Calculated properties

- Na3Ga in P4/mmm, #123: PBEsol enthalpy of formation 0.06 eV/atom
- In2Al2STe3 in P3m1, +1% biaxial strain in the (0001) plane: HSE06+D3 mean atomic volume 32.0 Å³/atom
- ordered Mg0.5Zn0.5Se in R3m, #160, (10-10) in-plane biaxial strain of +1.6%: r2SCAN conduction-band effective mass 0.16 m₀
- Y4Al3N7 in R3m, #160: r²SCAN+rVV10 calculated E_g^dir 1.348 eV
- C2H3AuClN in P21/m, #11: PBEsol+D3 (remark: doubtful: it includes the strain energy of another functional's geometry) enthalpy of formation -0.05 eV/atom
- Fe2B in I4/mcm, #140, under 4.5 GPa: LDA D(E) averaged from about 0.2 eV below to about 0.2 eV above E_F 0.902 states/eV per atom, spin polarization P close to the Fermi level -1.63 %, max. atomic spin moment m_s 1.500 μB [measured: Fe2B (tetragonal CuAl2-type, I4/mcm) at ambient pressure: ordered moment = 1.9 μB (for Fe)]
- Sc4Bi2SeS in I-4m2: SevenNet-0 (machine-learned potential) (remark: without LO-TO splitting) highest phonon wavenumber at q = 0 (without LO–TO splitting) 243 1/cm
- Sc2Se3 in Fddd, -2% biaxial strain in the (001) plane: r2SCAN mean atomic volume 23.6 Å³/atom